Simulation summary

compound, symmetry, case, method, remark, result, measured
PdRhTiSc, No. 216, -, GGA-PBEsol, -, magnetization M 0.00 Bohr magnetons per atom, -
BeTc2Ta, No. 225, -, DFT-LDA, -, inverse absorption coefficient α⁻¹ at 30.4 nm from time-dependent density functional theory 9.0 nm; inverse absorption coefficient α⁻¹ at 58.4 nm from time-dependent density functional theory 6.7 nm; reflectance at a wavelength of 30.4 nm from time-dependent density functional theory 1.73 %; reflectance at a wavelength of 58.4 nm from time-dependent density functional theory 25.1 %, -
γ-NiZrH3, -, -, r²SCAN, -, maximum zone-center phonon frequency without the nonanalytic correction 1373 cm⁻¹; minimum optical vibrational frequency 99 cm⁻¹; H vibrational wavenumber (in phase with its own images) 1100 cm⁻¹, -
TlGeBrF2, No. 11, -, r2SCAN+rVV10, -, electron Fröhlich coupling constant α 4.35; Eb of the large electron polaron 95.8 meV; Fröhlich coupling constant for holes 4.69; binding energy of the large hole polaron 104.5 meV; mean longitudinal optical phonon energy ħω_LO 21 meV; zero-frequency permittivity ε(0) used in polaron modelling 13.7, -
K3BH4Cl2, No. 119, -, the Bethe-Salpeter equation (on r2SCAN's bands), -, lowest singlet exciton binding energy from the Bethe–Salpeter equation 1.447 eV; energy separation from S1 to the first bright excitonic state 0.000 meV; first bright exciton's total oscillator strength 5.43 per nm³; oscillator strength of the first bright exciton along its strongest polarization direction 8.1 per nm³; exciton singlet–triplet splitting 202.8 meV, -
WUB2, No. 62, -, r²SCAN, -, spin polarization of the current (negative for minority spin) 0.0 %; lowest intraband plasma frequency over all polarization directions 1.40 eV; largest plasma energy ħω_p along any direction 1.87 eV; resistivity scaling figure of merit ρ0 × λ 27.9 10⁻¹⁶ Ω m²; ρλ along the best axis 21.7 10⁻¹⁶ Ω m²; resistivity scaling figure of merit ρ0 × λ (worst axis) 38.2 10⁻¹⁶ Ω m², -
Zn2SeIBr, No. 44, -, DD-RSH-CAM with spin-orbit coupling, -, calculated E_gap 3.72 eV, -
NbO3CN, No. 4, -, rev-vdW-DF2, -, atomic volume 15.0 A^3/atom, -
VCdAgO4, No. 43, -, r²SCAN, -, atomic volume 13.6 A^3/atom, VCdAgO4 (Pnma): volume 13.29 Å³/atom (diffraction)
GaTl3F6, No. 225, -, r²SCAN, without LO-TO splitting, highest-frequency Γ mode without LO–TO splitting 547 cm⁻¹, -
ZnBe2P2, No. 160, -, r²SCAN, -, atomic volume 14.9 A^3/atom, -
BaSrZr2O6, Pmc21, -, r²SCAN, without LO-TO splitting, highest-frequency Γ mode without LO–TO splitting 796 cm⁻¹, -
AgDy3SiSe7, No. 173, temperature: 300, Boltzmann equation in r2SCAN+rVV10, -, "κl,avg (300 K, phonon BTE, r2SCAN) 1.12 W/(m K); r2SCAN BTE phonon thermal conductivity κph in the direction of poorest heat conduction at 300 K 0.90 W/(m K); ratio of maximum to minimum directional lattice thermal conductivity at 300 K from the Boltzmann transport equation with the r2SCAN functional 1.75; mean fractional phonon linewidth ⟨Γ/ω⟩ at T = 300 K from vdW-corrected r²SCAN 2.0 %; off-diagonal share of the phonon thermal conductivity at 300 K (r2SCAN including dispersion interactions) 18 %", -
GaInMg5, No. 12, -, r²SCAN, -, atomic volume 21.5 A^3/atom, -
Be3ZnTe4, No. 121, -, HSE, -, calculated minimum direct energy gap 2.75 eV, -
TaBaNF4, No. 75, -, r²SCAN, -, ρ 5.97 g/cm3; cohesive energy Ec 5.78 eV/atom, -